C1 I2 Pr2 in P-3m1, No. 164 by rev-vdW-DF2 => volume 30 Å³/atom
Cu5Au4Si (copper gold silicide) in Cmmm, No. 65 by r2SCAN => volume 14 Å³/atom
hexagonal gallium(III) sulfide in P61, No. 169 by r2SCAN => volume 22 Å³/atom; vs experiment: Ga2S3 (Cc): volume 21.34 Å³/atom (294 K, diffraction)
Pb4PtIr3O14 (lead platinum iridium oxide) in C2/m, No. 12 by r2SCAN => volume 13 Å³/atom
silver sulfide in Cmcm, No. 63 by r2SCAN+rVV10 => volume 19 Å³/atom; vs experiment: Ag2S (P21/c): volume 18.93 Å³/atom (diffraction)
Pb5Hf4ZrO15 in R3m by r2SCAN => volume 14 Å³/atom
niobium dioxide bromide in Pnma, No. 62 by r2SCAN+D4 => volume 20 Å³/atom
V2Si4O13 in C2 by r2SCAN+U => volume 15 Å³/atom
Ti-Mo-Al compound Ti3MoAl2 in P-3m1, No. 164 by r2SCAN => volume 16 Å³/atom
Mg3 O1 Si1 in P4/mbm, No. 127 by r2SCAN+rVV10 => volume 15 Å³/atom
Zr-Be-Al compound Zr2Be15Al2 in R-3m, No. 166 by r2SCAN => volume 10 Å³/atom
B4 C4 Li2 Mg1 in P21/m, No. 11 by r2SCAN+rVV10 => volume 9 Å³/atom
Ti3S4 (titanium sulfide) in P63/m, No. 176 by r2SCAN => volume 19 Å³/atom
Ca1 K1 Na1 O4 Sn1 in I-4, No. 82 by HSE06 => volume 17 Å³/atom
AgInZrF8 in Cc by HSE06 => volume 14 Å³/atom
TlTaF6 (thallium tantalum fluoride) in Pa-3, No. 205 by r2SCAN => volume 18 Å³/atom
Ba3HfO5 (barium hafnium oxide) in I4/mcm, No. 140 by HSE06 => volume 19 Å³/atom
Ba2 Cs2 Hf1 Nb2 O10 in I4/mmm, No. 139 by r2SCAN => volume 16 Å³/atom
Ti4Bi3O2 (titanium bismuth oxide) in P4/mmm, No. 123 by r2SCAN => volume 22 Å³/atom
stannite-type Cu2CdSnTe4 by r2SCAN+rVV10 => volume 30 Å³/atom
thallium(I) trithiocarbonate in Cmcm, No. 63 by r2SCAN+rVV10 => volume 25 Å³/atom
Zn2GaSbN4 in P-3m1 by r2SCAN+rVV10 => volume 11 Å³/atom
Fe-Ga compound FeGa4 in P4/mmm, No. 123 by r2SCAN => volume 17 Å³/atom
molybdenum trioxide in I23, No. 197 by r2SCAN => volume 13 Å³/atom; vs experiment: MoO3 (Pnma): volume 12.69 Å³/atom (diffraction)
Ru8Al3Ge4Si3 in P4/nmm by r2SCAN => volume 14 Å³/atom
F2 Ga1 H2 N1 in P212121, No. 19 by vdW-DF3-opt2 => volume 9 Å³/atom
C2 Gd2 O7 in P321, No. 150 by HSE06 => volume 12 Å³/atom
V-W-Hg compound VWHg in Pbcm, No. 57 by r2SCAN => volume 17 Å³/atom
Mo1 S2 Ta1 Te2 in R-3m, No. 166 by optB86b-vdW => volume 22 Å³/atom
chalcopyrite beryllium silicon nitride by HSE06 => volume 8 Å³/atom; vs experiment: BeSiN2 (Pna21): volume 8.36 Å³/atom (diffraction)
Ba3 Cu1 F48 P8 in Amm2, No. 38 by HSE06+D3 => volume 15 Å³/atom
Ti-Ni-Cd compound Ti5NiCd2 in P4mm, No. 99 by r2SCAN => volume 17 Å³/atom